First-principles data

Formula	Symmetry	System	Theory	Result	experiment
monoclinic Fe$_{2}$CoCu	No. 10	biaxially strained by +1.2% in the (001) plane	DFT-PBE	unit cell dimension a 4.472 Å; b lattice parameter 2.554 Å; lattice parameter c 4.402 Å; ρ 8.246 g cm⁻³; avg. NN distance r$_{NN}$ 2.536 Å; minimum first-shell coordination distance d$_{min}$ of Fe 2.536 Å	-
tetragonal ZrNbCN	No. 123	biaxially strained by +3.6% in the (001) plane	DFT-PBEsol	unit cell dimension a 3.290 Å; lattice parameter c 4.480 Å; ρ 7.195 g cm⁻³; avg. NN distance r$_{NN}$ 2.240 Å; minimum first-shell coordination distance d$_{min}$ of N 2.240 Å; first-shell N bond distance (max.) 2.326 Å	-
rhombohedral Ba$_{2}$SrZr$_{2}$Nb$_{2}$O$_{12}$	No. 166	-	DFT-PBEsol	unit cell dimension a 5.791 Å; lattice parameter c 27.95 Å; ρ 5.662 g cm⁻³; avg. NN distance r$_{NN}$ 2.146 Å	-
monoclinic Au$_{3}$Cd$_{2}$	No. 12	-	DFT-PBEsol	unit cell dimension a 9.142 Å; b lattice parameter 4.147 Å; lattice parameter c 6.489 Å; ρ 15.11 g cm⁻³; avg. NN distance r$_{NN}$ 2.879 Å; β (conventional cell) 133.2 degrees	-
trigonal tellurium	-	-	DFT-PBEsol	unit cell dimension a 4.319 Å; lattice parameter c 5.956 Å; ρ 6.608 g cm⁻³; avg. NN distance r$_{NN}$ 2.911 Å; shortest Te–X distance (X any atom) 2.911 Å	a = 4.456, c = 5.927 Å (A8, 298 K), density = 6.24 g/cm³ (hexagonal (trigonal symmetry), 298 K)
hexagonal CaFCl	No. 194	uniaxial [1$\bar{1}$00] strain of +0.75%	DFT-PBE	unit cell dimension a 3.942 Å; lattice parameter c 8.402 Å; ρ 2.795 g cm⁻³; avg. NN distance r$_{NN}$ 2.536 Å; minimum first-shell coordination distance d$_{min}$ of F 2.267 Å; first-shell F bond distance (max.) 2.272 Å	-
InGaS2	-	sheet	DFT-PBE	unit cell dimension a 3.749 Å; b lattice parameter 6.535 Å; avg. NN distance r$_{NN}$ 2.396 Å; thickness d from the bottommost to the topmost atom 4.983 Å; first-shell Ga bond distance (max.) 2.657 Å	-
Ga5AlAs6	Cm	+0.5% biaxial strain in the (001) plane	DFT (r2SCAN)	unit cell dimension a 14.95 Å; b lattice parameter 4.018 Å; lattice parameter c 9.525 Å; ρ 4.981 g cm⁻³; avg. NN distance r$_{NN}$ 2.455 Å; minimum first-shell coordination distance d$_{min}$ of Ga 2.449 Å	-
Ta2W3VC6	Cm	-2% biaxial strain in the (010) plane	DFT (r2SCAN)	unit cell dimension a 5.780 Å; b lattice parameter 5.693 Å; lattice parameter c 7.645 Å; ρ 13.94 g cm⁻³; avg. NN distance r$_{NN}$ 2.171 Å; minimum first-shell coordination distance d$_{min}$ of V 2.137 Å	-
tetragonal MnFe$_{2}$Ni$_{9}$	No. 123	biaxially strained by -0.8% in the (001) plane	DFT-PBEsol	unit cell dimension a 3.468 Å; lattice parameter c 10.58 Å; ρ 9.072 g cm⁻³; avg. NN distance r$_{NN}$ 2.451 Å; minimum first-shell coordination distance d$_{min}$ of Mn 2.452 Å; first-shell Mn bond distance (max.) 2.495 Å	-
hexagonal ordered GaSe$_{0.5}$S$_{0.5}$	No. 187	-	PBE+D3(BJ)	unit cell dimension a 3.696 Å; lattice parameter c 15.67 Å; ρ 4.486 g cm⁻³; avg. NN distance r$_{NN}$ 2.417 Å	-
orthorhombic ordered Hf$_{0.25}$Zr$_{0.75}$O$_{2}$	No. 25	-	DFT-PBEsol	unit cell dimension a 3.579 Å; b lattice parameter 7.155 Å; lattice parameter c 5.165 Å; ρ 7.285 g cm⁻³; avg. NN distance r$_{NN}$ 2.070 Å; minimum first-shell coordination distance d$_{min}$ of Zr 2.071 Å	-
A-lanthanum(III) oxide	-	biaxially strained by -3% in the (11$\bar{2}$0) plane	DFT-PBEsol	unit cell dimension a 3.849 Å; lattice parameter c 5.855 Å; ρ 6.993 g cm⁻³; avg. NN distance r$_{NN}$ 2.386 Å; minimum first-shell coordination distance d$_{min}$ of La 2.340 Å; first-shell La bond distance (max.) 2.714 Å	unstrained La2O3 (P-3m1): density = 6.51 g/cm³ (theoretical full density); unstrained La2O3 (hexagonal, P-3m1): a = 3.945, c = 6.151 Å
W3MoO12	Cm	-	DFT (r2SCAN)	unit cell dimension a 10.73 Å; b lattice parameter 10.74 Å; lattice parameter c 3.903 Å; ρ 6.203 g cm⁻³; avg. NN distance r$_{NN}$ 1.786 Å; β (conventional cell) 90.03 degrees	-
tetragonal Ca$_{2}$CoPd$_{2}$As$_{4}$	No. 139	-	DFT-PBE	unit cell dimension a 4.191 Å; lattice parameter c 39.21 Å	-
orthorhombic molybdenum hemicarbide	-	under an applied pressure of 2.5 GPa	DFT (LDA)	unit cell dimension a 4.679 Å; b lattice parameter 5.951 Å; lattice parameter c 5.136 Å; ρ 9.471 g cm⁻³; avg. NN distance r$_{NN}$ 2.071 Å; minimum first-shell coordination distance d$_{min}$ of C 2.071 Å	Mo2C (orthorhombic beta phase, Pbcn): a = 4.733, b = 6.029, c = 5.205 Å (300 K, Pbcn setting, powder XRD, on the paper's own axes); Mo2C (α, Pbcn) at ambient pressure: density = 8.9 g/cm³